First-principles data

RhSn2 [I4/mcm, tetragonal]; N12; density of states within about 0.4 eV of the Fermi energy 0.405 states/eV per atom
HfIr6Si4 [P-6m2, hexagonal], neutral V(Si) (6-fold site), 33-atom supercell, elemental reference states; optPBE-vdW (remark: doubtful: it includes the strain energy of another functional's geometry); formation energy E_f 2.35 eV
Ag2In [Pnma], (100) surface, 11.9 Å film; rev-vdW-DF2 (remark: doubtful: it includes the strain energy of another functional's geometry); E_surf 0.89 J/m2
AgAu3Sn3 [R-3, rhombohedral], Cd(Ag), on 1 of 4 sublattice sites; DFT (r2SCAN); density of states within about 0.4 eV of the Fermi energy 0.344 states/eV per atom
Ca3Pt4Zn7 [P-1, triclinic], Cd(Zn) (next to 3 Pt and 5 Zn), on 1 of 14 sublattice sites; hybrid DFT (HSE06); substitution energy E_sub 0.28 eV
Li2Se4SnZn [Pc, monoclinic], S(Se) (site 2 of 4), on 1 of 16 sublattice sites; DFT-PBEsol; computed largest gap near EF 1.589 eV; computed energy separation between the highest filled and lowest empty states 1.589 eV; vs experiment: undoped Li2Se4SnZn (Pc): band gap 2.0 eV (powder, diffuse reflectance)
InSn3, (0001) film, about 11 Å thick, with Pb for the outermost In; DFT-PBEsol (remark: doubtful); density of states within about 0.2 eV of the Fermi energy 0.645 states/eV per atom
Br6SnZr [R-3, rhombohedral], Se(Br), on 1 of 24 sublattice sites; TASK; net μ_spin per cell 0.999 Bohr magnetons; maximum spin magnetic moment on a single atom 0.271 Bohr magnetons
Mg2Te3Zn(010) surface [Cc, monoclinic], 13.4-Å-thick slab; DFT (LDA); ionisation energy 5.86 eV
Co4CuNi6Pt3 [P1, triclinic]; hybrid DFT (HSE06); computed band gap 0.00 eV
AuSiY [P31m, trigonal], neutral V(Si) (next to 6 Au and 3 Y), 27-atom supercell, elemental reference states; PET-OMAD-S (machine-learned potential); formation energy E_f 1.00 eV
Co2CsP2(100) surface [I4/mmm, tetragonal], 5.5-Å-thick slab; MACE-MPA-0 (machine-learned potential); E_surf 0.94 J/m2
SSeSnZn, Br(Se) in a sheet, dopant: Br, 25%; DFT (LDA) (remark: doubtful); computed largest gap near EF 0.733 eV
GeO7Sc2Si [P21, monoclinic]; DFT (r2SCAN); me* 2.72 m0
Sn5S6 [C2/m], (010) surface, 11.2 Å film; hybrid DFT (HSE06); E_vac − E_CBM 4.15 eV
orthorhombic GeN2Zn [Pna21, orthorhombic], vanadium substituting for Ge, on 1 of 8 sublattice sites; B3PW91 (remark: doubtful); computed largest gap near EF 2.653 eV; vs experiment: undoped GeN2Zn (Pna21): band gap 3.2 eV (powder, diffuse reflectance at room temperature)
Cs4Cu2SbBi [Amm2], Zn substituting for Cu, 1 in 8; DFT-PBEsol (remark: doubtful: the moment doesn't fit the electron count, so bands are partly filled on this k-mesh); net μ_spin per cell 0.750 Bohr magnetons; maximum spin magnetic moment on a single atom 0.063 Bohr magnetons
L12 PdCu3 [Pm-3m], Ru substituting for Pd, 1 in 8; r2SCAN+SOC; density of states within about 0.4 eV of the Fermi energy 0.480 states/eV per atom
Ba2PtCu [R3m]; HISS; computed band gap 0.00 eV
HfPtS3Se [Pm, monoclinic], 2D sheet, 2 layers thick; HSE06+D3; nearest-neighbor distance averaged over all atoms 2.424 Å; thickness d from the bottommost to the topmost atom 9.089 Å; avg. interlayer spacing 6.067 Å
KAgCO3 [Ibca], N substituting for O (4-fold site), 1 in 12; r2SCAN+D3(BJ)-ATM; substitution energy E_sub 3.94 eV
CrRuTa6(100) surface [I4/mmm, tetragonal], 8.9-Å-thick slab; hybrid DFT (HSE06); density of states within about 0.2 eV of the Fermi energy 0.688 states/eV per atom
TiHf2NbO8 [Pmm2]; HISS; density of states within about 0.4 eV of the Fermi energy 0.090 states/eV per atom
Al3Ti [I4/mmm, tetragonal], vanadium substituting for Ti (site 1 of 2), dopant: V, 25%; DFT (r2SCAN); length of lattice vector a 3.836 Å; cell parameter along the c axis 33.31 Å; average nearest-neighbor distance at the 12-coordinate dopant site 2.760 Å; relative variation of the volume per atom -1.774 %